Crystal	Symmetry	System	Functional	Remark	Result	experimental value
trigonal Au3CsSe2	P-3m1	-2.25% isotropic strain within the (10-10) plane	r2SCAN meta-GGA	-	minimum optical phonon frequency ω_min at the Γ point (imaginary modes negative) 36.32 1/cm	-
tetragonal FeCoNaF6	P4_2nm	-	PBE+U	-	mean atomic volume 12.7 Å3/atom	-
monoclinic ordered Si0.5Ge0.5	Cm	+1% isotropic strain within the (001) plane	DFT (PBE)	-	m_e* 0.15 m0	-
orthorhombic Ag3InO2	Pmma	-	TPSS	-	electronic density of states near the Fermi level (within about 0.4 eV) 0.177 states/eV per atom	-
CdI2-type TiTe2	-	-	DFT-LDA	-	electronic density of states near the Fermi level (within about 0.2 eV) 0.484 states/eV per atom; ⟨v_F⟩ 4.530 10⁵ m/s	-
rhombohedral ZrSnSe3	R3m	-	SevenNet-l3i5 (machine-learned potential)	-	mean atomic volume 30.8 Å3/atom	-
orthorhombic ordered Mo0.5W0.5O3	Amm2	-0.8% isotropic strain within the (001) plane	r2SCAN meta-GGA	doubtful: the result may have an error that comes from the set-up or the analysis	m_e* 0.47 m0	-
tetragonal ordered SrZr0.5Ti0.5O3	P4/mmm	-	r2SCAN meta-GGA	doubtful	m_e* 0.73 m0	-
rhombohedral ordered CdS0.5Se0.5	R3m	-	DFT (PBE)	-	crystal density 4.996 g/cm^3; mean NN distance 2.598 angstrom; lattice parameter a 4.287 angstrom; unit cell dimension c 21.04 angstrom; mean Cd-site bond distance (CN = 4) 2.628 angstrom	-
monoclinic NiCoGeSi	P2_1/m	-	DFT (PBE)	-	electronic density of states near the Fermi level (within about 0.2 eV) 0.379 states/eV per atom	-
tetragonal ordered Cu2Ge0.5Si0.5O4	I-4	-	MACE-MPA-0 (machine-learned potential)	-	K_0 111 GPa	-
Y2CdSe4	Fd-3m	at 1 GPa	DFT-LDA	-	hole effective mass m_h* harmonically averaged over directions 0.286 m0	-
η2-CuAl	-	uniaxial [001] strain of +2.4%	DFT-LDA	-	mean atomic volume 13.3 Å3/atom	unstrained CuAl (C2/m): volume 14.03 Å³/atom (diffraction)
orthorhombic ordered GaP0.5As0.5	Pmn2_1	+2% biaxial strain in (001), no Poisson relaxation	DFT (PBEsol)	-	E(ε) − E(0) 8.488 meV atom⁻¹; mean in-plane normal stress in the tension-positive convention 3.218 GPa	-
NiSBr	-	2D slab	DFT-LDA	-	electronic density of states near the Fermi level (within about 0.2 eV) 0.618 states/eV per atom	-
monoclinic ordered InGa0.5Al0.5O3	Cm	+1% isotropic strain within the (001) plane	DFT (PBEsol)	-	m_e* 0.21 m0	-
CaCl2-type CaBr2	Pnnm	+1% uniaxial strain along [010], other dimensions held	DFT (PBEsol)	-	minimum optical phonon frequency ω_min at the Γ point (imaginary modes negative) 34.62 1/cm; average high-frequency dielectric constant 3.294; direction-averaged n(0) 1.815	-
As2RuFeO6	R3m	-	vdW-DF-C09	-	computed E_g 0.00 eV	-
rhombohedral Sn3Ga3CaSr2H3	R3	-	r2SCAN meta-GGA	without LO-TO splitting	ω_max(Γ) 1277 1/cm	-
Pt3Te2	-	sheet	DFT (PBE)	without LO-TO splitting	ω_max(Γ) 195 1/cm	-
PdTa2S6	-	2D slab, +0.5% in-plane biaxial strain	DFT (PBEsol)	-	mean NN distance 2.394 angstrom; thickness between the outermost atoms 3.631 angstrom; shortest S–X distance (X in the first shell) 2.329 angstrom; longest S–neighbour distance in the first coordination sphere 2.590 angstrom	-
orthorhombic Ti2ZrPb3O9	Pmm2	-	r2SCAN meta-GGA	-	longest Ti–neighbour distance in the first coordination sphere 2.025 angstrom	-
trigonal CSi3	P3m1	uniaxial [0001] strain of -1.2%	Tersoff (force field)	-	mean atomic volume 14.4 Å3/atom	-
tetragonal Pb2SiO4	I4/mmm	-	GW (G0W0@PBE)	-	computed E_g 1.82 eV	-
tetragonal Ge3C	P-4m2	-	DFT (PBEsol)	-	K_0 102 GPa	-
Co3NiSi4	R3	+3% uniaxial strain along [1-100]	SevenNet-0 (machine-learned potential)	-	mean atomic volume 11.1 Å3/atom	-
Pb2ZrTiO6	Amm2	-	HSE06 hybrid DFT	-	computed E_g 3.86 eV	-
ilmenite-type NbLiO3	-	-	DFT (PBE)	-	mean atomic volume 11.4 Å3/atom	volume 11.26 Å³/atom (diffraction)
hexagonal CrRuCN	P6_3mc	-	DFT (PBEsol)	-	ΔH_f 0.09 eV per atom	-
In2PbTe4	-	2D slab, same cell size and shape as PbBi2Te4	r2SCAN meta-GGA	-	mean NN distance 3.056 angstrom; thickness between the outermost atoms 10.59 angstrom; mean In-site bond distance (CN = 6) 3.076 angstrom	-
cubic Ag2O	Pn-3m	-	HSE06 hybrid DFT	-	computed E_g 1.24 eV	band gap 1.4 eV
tetragonal ordered LaAl0.5Ga0.5Se3	P4/mmm	-	AM05	-	electronic density of states near the Fermi level (within about 0.2 eV) 0.256 states/eV per atom	-